DFT results

formula, space group, case, measured, theory, remark, result
molybdenum diphosphide, Cmc2_1, "nitrogen incorporated on the phosphorus sublattice (5-fold site), 1 in every 24 substituted", -, r2SCAN, -, lattice parameter a 3.151 Å; unit-cell edge length b 11.11 Å; c-axis lattice parameter 4.980 Å; mean shortest interatomic distance from the doping site 1.797 Å; relative change in volume per atom -1.606 %
CaMnFeGe2, I-4m2, "(100) surface, 7.7 Å film", -, LDA, -, electron work function 4.08 eV
Ba2TiS3Se, Immm, "(010) surface, 12.2 Å film", -, PET-OMat-S (machine-learned potential), -, surface energy 0.34 J m⁻²
Al2FeMn, Cmcm, "neutral vacancy on the manganese sublattice, cell size N_atoms = 32", -, r2SCAN, doubtful, electronic DOS in a window of about ±0.4 eV centered on the Fermi energy 0.532 states/eV per atom; spin polarization around the Fermi energy -37.07 %; net spin magnetic moment per cell 31.36 Bohr magnetons; maximum site-projected spin moment 3.352 Bohr magnetons
PtAs, P-3m1, "Cu substituting for Pt, 1 in 18", -, TM, -, electronic DOS in a window of about ±0.4 eV centered on the Fermi energy 0.393 states/eV per atom
In5As2Sb3, C2/m, "(110) face, 7.8 Å thick film", -, HSE06, doubtful: it includes the strain energy of another functional's geometry, surface energy 0.24 J m⁻²
VTi3O8, C222, -, -, HSE06, doubtful: it includes the strain energy of another functional's geometry, formation energy -3.08 eV/atom
Cd4KAs3, R-3m, -, -, HSE06, -, electronic DOS in a window of about ±0.4 eV centered on the Fermi energy 0.038 states/eV per atom
Pt2CuGa, I4/mmm, "(100) surface, 4.0 Å film", -, LDA, doubtful, electronic DOS in a window of about ±0.2 eV centered on the Fermi energy 0.494 states/eV per atom
MnAu2Ag6, P-1, -, -, PBEsol, -, magnetization M 0.47 μ_B/atom
Ti4C2AsP, P-6m2, "(11-20) surface, 6.3 Å film", -, LDA, -, electron work function 4.19 eV
Mo3S2SeTe3, Cm, "sheet, 1 layer", -, LDA, doubtful, ionization energy 5.53 eV
SrAuBi, F-43m, "(110) surface, 12.5 Å film", -, HSE06, -, EA 3.30 eV
Ag3Pd4Te, I4/mmm, "neutral vacancy on the tellurium sublattice, pure-element reservoirs, 32-atom supercell", -, r2SCAN+D3(BJ)-ATM, -, formation enthalpy 2.05 eV
Ga4InIr5, P4/mmm, "(110) face, 6.3 Å thick film", -, r2SCAN, -, surface energy 1.59 J m⁻²
Hf2Ni2Au, P4/mbm, -, -, PET-OMat-S (machine-learned potential), -, V/N 16.1 Å^3/atom
Rh3ScB4, P6_3/m, -, -, mBEEF, -, electronic DOS in a window of about ±0.4 eV centered on the Fermi energy 0.172 states/eV per atom
Ge2SnF8, C2/m, "sheet, 3-layer stack", -, r2SCAN+rVV10, -, cleavage energy 0.25 J m⁻²
Al6VTa, P4/mmm, "hafnium incorporated on the tantalum sublattice, 1 in every 4 substituted", -, HSE06, doubtful: it includes the strain energy of another functional's geometry, substitutional energy 0.07 eV
Rh2ZrSc, P4/mmm, "tungsten incorporated on the scandium sublattice, 1 in every 8 substituted", -, r2SCAN, -, electronic DOS in a window of about ±0.4 eV centered on the Fermi energy 0.629 states/eV per atom
enargite-type copper selenophosphate, -, "sulfur incorporated on the selenium sublattice (site 3 of 3), 1 in every 16 substituted", undoped Cu3PSe4 (Pmn21): band gap 1.35 eV (optical band gap), r2SCAN, -, computed width of the largest electronic gap close to E_F 0.398 eV; computed occupied-unoccupied gap 0.398 eV
Co6Ir2CuRu6, Cm, -, -, PBEsol, not the ground state, magnetization M 0.43 μ_B/atom
Co5Zr4Hf, P4/mmm, "scandium incorporated on the zirconium sublattice (site 1 of 2), 1 in every 16 substituted", -, r2SCAN, doubtful, substitutional energy -0.22 eV
WV4Zr, F-43m, "neutral vacancy on the vanadium sublattice, pure-element reservoirs, 24-atom supercell", -, PBEsol, -, formation enthalpy 2.57 eV
AlPdMg4, I422, "(100) face, 16.8 Å thick film", -, EAM (force field), -, surface energy 0.63 J m⁻²
Sr2N2I, P-1, "Na substituting for Sr, 1 in 12", -, rev-vdW-DF2, -, electronic DOS in a window of about ±0.4 eV centered on the Fermi energy 0.420 states/eV per atom
In2Ga4As3Sb3, P31m, "(10-10) surface, 6.4 Å film", -, HISS+SOC, -, computed lowest direct bandgap 1.631 eV
Sc3O, P6322, -, -, r2SCAN, -, lattice parameter a 5.637 Å; c-axis lattice parameter 5.201 Å
Cu12PtCo, R-3, -, -, PBEsol+DMFT, not the ground state, largest local d moment surviving at long times in the paramagnet 1.181 Bohr magnetons; largest instantaneous d-electron local moment 1.661 Bohr magnetons; quasiparticle mass enhancement 2.330
In2NbHf5, I4/mmm, -, -, PET-OMAD-S (machine-learned potential), -, formation energy -0.10 eV/atom
Ag6CaSr2, P6/mmm, "(10-10) face, 14.1 Å thick film", -, PBEsol, -, computed E_gap 0.00 eV
KLaO2, P63/mmc, "neutral K vacancy, 32-atom cell, from the pure elements", -, MACE-MPA-0+D3(BJ) (machine-learned potential), -, formation enthalpy 2.44 eV